DFT (r2SCAN) predicts that MnFeIr6Al4 (C2/m, #12) has a density of 14.01 g/cm³, a mean distance to the nearest neighbour of 2.585 Å, a lattice constant a of 12.76 Å, a lattice constant b of 4.244 Å, a lattice constant c of 7.351 Å and a β of the conventional cell of 125.2 °.

DFT (r2SCAN) gives BaAlGaO4 (Cc, #9) a density of 4.620 g/cm³, a mean distance to the nearest neighbour of 1.901 Å, a lattice constant a of 5.244 Å, a lattice constant b of 9.233 Å, a lattice constant c of 8.851 Å and a β of the conventional cell of 90.06 °.

hybrid DFT (HSE06) predicts that Lu4Se3O4 (Amm2) has a density of 8.800 g/cm³, a mean distance to the nearest neighbour of 2.312 Å, a lattice constant a of 8.214 Å, a lattice constant b of 3.762 Å, a lattice constant c of 12.22 Å and a mean distance from the Lu site to its 4 nearest neighbours of 2.221 Å.

hybrid DFT (HSE06) predicts that La2TeSeHF (Imm2, #44) has a density of 6.341 g/cm³, a mean distance to the nearest neighbour of 2.676 Å, a lattice constant a of 4.195 Å, a lattice constant b of 17.26 Å, a lattice constant c of 7.297 Å and a mean distance from H to its 3 nearest neighbours of 2.418 Å.

DFT (r2SCAN) predicts that AuCuIn2Te4 (I-42m, #121) has a density of 6.536 g/cm³, a mean distance to the nearest neighbour of 2.661 Å, a lattice constant a of 6.346 Å, a lattice constant c of 12.62 Å and a mean distance from the Au site to its 4 nearest neighbours of 2.745 Å.

DFT-PBEsol predicts that CoIn2 (I4/mcm, #140) has a density of 8.748 g/cm³, a mean distance to the nearest neighbour of 2.649 Å, a lattice constant a of 6.230 Å, a lattice constant c of 5.645 Å and a mean distance from the Co site to its 10 nearest neighbours of 2.684 Å. In experiments on CoIn2 (CuMg2 type, Fddd), the density is 8.68 g/cm³.

DFT-PBEsol predicts that NdRhIn2 (Cmcm, #63) has a density of 9.096 g/cm³, a mean distance to the nearest neighbour of 2.747 Å, a lattice constant a of 4.431 Å, a lattice constant b of 9.919 Å, a lattice constant c of 7.921 Å and a mean distance from the Nd site to its first shell of neighbours of 2.713 Å. In experiments on it, a = 4.425 Å (polycrystal, X-ray diffraction, on the paper's own axes).

DFT-PBEsol gives CdIn2GeSb2As2 (Fmm2, #42) a density of 5.665 g/cm³, a mean distance to the nearest neighbour of 2.588 Å, a lattice constant a of 8.793 Å, a lattice constant b of 8.812 Å, a lattice constant c of 12.23 Å and a mean distance from As to its 4 nearest neighbours of 2.621 Å.